[rigid-ion Morse (force field)] SiO2 (silica) [I-4] (remark: doubtful): volume = 16.0 Å³/atom; vs measured: SiO2 (P3121): volume = 12.56 Å³/atom (diffraction)
[GW (G0W0@HSE06)] CaPbF6 (calcium hexafluoroplumbate) [R-3]: theoretical band gap = 8.15 eV